Simulation summary

## rhombohedral AlBiO₃ [R3c, no. 161], at 2.5 GPa
DFT-PBEsol results
V/N: 10.9 Å3/atom

## γ-SnF2 [P41212], +2% biaxial strain in the (001) plane
PET-OMat-S (machine-learned potential) results
V/N: 20.0 Å3/atom
expt.: unstrained SnF2 (P212121): volume 18.11 Å³/atom (diffraction)

## Sr2HfZrO6 [Pmna]
DFT-PBE results
V/N: 14.1 Å3/atom

## SnZrS₃Se [P3m1, no. 156]
PBE+D3(BJ) results
V/N: 22.9 Å3/atom

## intermetallic Al₂Pb [I4/mmm, no. 139]
PET-OMAD-S (machine-learned potential) results
remark: doubtful: it relaxed to a cell whose proportions differ from the given one's by over 8%
V/N: 21.7 Å3/atom

## NbSnS4 [P-6m2]
PBE+D3(BJ) results
V/N: 20.0 Å3/atom

## ordered Sn₀.₁₂₅Si₀.₈₇₅ [R3m, no. 160], ε_biax = +1% in the (0001) plane
GFN1-xTB (tight binding) results
V/N: 23.4 Å3/atom

## hafnium oxide HfO₂ [Pbcn, no. 60]
DFT-PBE results
V/N: 12.2 Å3/atom
expt.: HfO2 (P21/c): volume 11.53 Å³/atom (diffraction)

## 1T-TiSSe
DFT (LDA) results
V/N: 18.5 Å3/atom

## SnSi4C5 [P3m1], +1.5% uniaxial strain along [11-20]
PBE+D3(BJ) results
V/N: 11.5 Å3/atom

## Au2AgSn [P-6m2], +2% biaxial strain in the (0001) plane
DFT (LDA) results
V/N: 20.8 Å3/atom

## antifluorite Be₂C
MACE-MPA-0 (machine-learned potential) results
V/N: 6.5 Å3/atom
expt.: volume 6.77 Å³/atom (diffraction)

## ReW₃S₂Se₆ [Pm, no. 6]
GFN1-xTB (tight binding) results
remark: doubtful: it relaxed to a cell whose proportions differ from the given one's by over 8%
V/N: 18.4 Å3/atom

## copper zinc hafnium oxide Cu₂ZnHfO₄ [P-3m1, no. 164]
MACE-MPA-0 (machine-learned potential) results
V/N: 13.1 Å3/atom

## ordered GaP₀.₅As₀.₅ [P3m1, no. 156], ε_biax = -3% in the (0001) plane
DFT-PBEsol results
V/N: 20.3 Å3/atom

## ordered InP₀.₂₅Sb₀.₅As₀.₂₅ [Pm, no. 6]
DFT-PBEsol results
V/N: 30.5 Å3/atom

## sodium lithium selenide Na₅LiSe₆ [P-62m, no. 189], at 6 GPa
DFT (LDA) results
V/N: 20.2 Å3/atom

## copper indium telluride CuInTe₂ [P4/mmm, no. 123]
PET-OMAD-S (machine-learned potential) results
V/N: 24.5 Å3/atom
expt.: CuInTe2 (I-42d): volume 29.33 Å³/atom (diffraction)

## Si₃GeSn₂ [Imm2, no. 44], ε_biax = +0.5% in the (001) plane
PET-OMAD-S (machine-learned potential) results
V/N: 25.0 Å3/atom

## intermetallic Ag₃Cu₃Al₂ [Pm, no. 6]
DFT-PBEsol results
V/N: 14.2 Å3/atom

## AuCuSn2 [Pnnm], -1.5% biaxial strain in the (100) plane
PET-OMat-S (machine-learned potential) results
V/N: 21.4 Å3/atom

## potassium gadolinium tin oxide KGdSn₂O₆ [P4/mmm, no. 123]
MACE-MPA-0 (machine-learned potential) results
V/N: 13.5 Å3/atom

## B2 RuAl [Pm-3m, no. 221]
revPBE results
V/N: 13.7 Å3/atom
expt.: volume 13.39 Å³/atom (diffraction)

## CoNiTe2 [P-3m1], at 10 GPa
DFT-PBE results
V/N: 16.7 Å3/atom

## lanthanum manganese germanide LaMn₂Ge₂ [I4/mmm, no. 139], ε_biax = -4.5% in the (001) plane
DFT (LDA) results
V/N: 16.5 Å3/atom

## SiSn [P63mc], +2% uniaxial strain along [1-100]
DFT (r2SCAN) results
V/N: 27.5 Å3/atom

## cubic CaCsCl₃, ε_biax = +3% in the (110) plane
DFT-PBEsol results
V/N: 31.9 Å3/atom

## silver sulfide Ag₂S [Cmcm, no. 63], +1.5% uniaxial deformation along [100]
DFT-PBEsol results
V/N: 19.2 Å3/atom
expt.: unstrained Ag2S (P21/c): volume 18.93 Å³/atom (diffraction)

## ordered CsBr₀.₇₅Cl₀.₂₅ [Im-3m, no. 229]
r²SCAN+D4 results
V/N: 38.7 Å3/atom

## lithium vanadium oxide Li₈VO₆ [R-3, no. 148]
SevenNet-0 (machine-learned potential) results
V/N: 8.5 Å3/atom

## CuZr [Cmcm], +3% biaxial strain in the (100) plane
EAM (force field) results
remark: doubtful: it relaxed to a cell whose proportions differ from the given one's by over 8%
V/N: 18.8 Å3/atom

## ordered CdSe₀.₂₅Te₀.₇₅ [R3m, no. 160]
DFT-PBEsol results
V/N: 32.7 Å3/atom